Simulation summary

* Eu2SO4F2 in C2, monoclinic: r²SCAN atomic volume 14.8 Å3/atom
* Lu8B18O27Cl24 in P31m, trigonal: r2SCAN+rVV10 atomic volume 17.8 Å3/atom
* Mn2CdLiSe4 in I-4, tetragonal: PBE atomic volume 25.3 Å3/atom
* CdNa2Si in P6_3/mmc, hexagonal: r²SCAN atomic volume 24.8 Å3/atom
* TaBeLuO5 in C2/c, monoclinic: r2SCANh atomic volume 11.1 Å3/atom
* NpLiF6 in Fm-3m, cubic: r²SCAN atomic volume 17.0 Å3/atom
* SmSbTe in I4/mmm, tetragonal: r²SCAN atomic volume 29.5 Å3/atom
* Co2K2O5 in C2/m, monoclinic: r2SCAN+U atomic volume 16.4 Å3/atom
* Zn3KCs2As3 in P6_3/mmc, hexagonal: r2SCAN+rVV10 atomic volume 28.5 Å3/atom
* BaZnOTe in P21/m: HSEsol atomic volume 26.6 Å3/atom
* Sr2OTe in P3_121, trigonal: HSE06 atomic volume 31.2 Å3/atom
* SiB2O5 in Fdd2, orthorhombic, non-spin-polarized: PBE atomic volume 25.0 Å3/atom
* In2KBr3 in Cmcm, orthorhombic: r2SCAN+rVV10 atomic volume 32.7 Å3/atom
* PbTl2Sb2O5 in Cm, monoclinic, non-spin-polarized: vdW-DF-cx atomic volume 19.7 Å3/atom
* wolframite WNiO4: r2SCAN+U atomic volume 10.7 Å3/atom [observed: volume = 10.65 Å³/atom (diffraction)]
* half-Heusler BiRhZr: r²SCAN atomic volume 21.9 Å3/atom
* AgCsO in I4/mmm, tetragonal: r2SCAN+rVV10 atomic volume 26.2 Å3/atom [observed: volume = 26.96 Å³/atom (diffraction)]
* Co2YO4 in I4_1/a, tetragonal: r²SCAN atomic volume 10.6 Å3/atom
* PaSe2Cl in P21/m: optB86b-vdW atomic volume 25.3 Å3/atom
* Zn8Hf4La in P4/mmm, tetragonal: r²SCAN atomic volume 18.4 Å3/atom
* Nd2O2Se in P-3m1, trigonal: r²SCAN atomic volume 19.6 Å3/atom [observed: volume = 19.12 Å³/atom (diffraction)]
* Mo3Hf2Ge4 in P2_1/c, monoclinic: PBE atomic volume 16.7 Å3/atom
* TiCdO3 in Pmc2_1, orthorhombic: r²SCAN atomic volume 11.0 Å3/atom [observed: TiCdO3 (Pna21): volume = 11.03 Å³/atom (diffraction)]
* W2NbTiO8 in Cm, monoclinic: PBEsol atomic volume 10.9 Å3/atom
* H4POCl in Cm: r2SCAN+rVV10 atomic volume 13.4 Å3/atom
* PbBiO5As in C2/m, monoclinic: r²SCAN atomic volume 15.1 Å3/atom
* HfZr2B6 in P6/mmm: r²SCAN atomic volume 10.2 Å3/atom
* Nb2ZrI6 in P-1, triclinic: r2SCAN+D4 atomic volume 34.4 Å3/atom
* Y2NiFeO6 in P21/c: r²SCAN atomic volume 10.9 Å3/atom
* KHP2O6 in C2, monoclinic: r²SCAN atomic volume 13.8 Å3/atom
* CoFeSi in P6_3/mmc, hexagonal: r²SCAN atomic volume 11.1 Å3/atom
* Gd2O3 in Pnma: r²SCAN atomic volume 13.5 Å3/atom [observed: Gd2O3 (Ia-3): volume = 15.70 Å³/atom (diffraction)]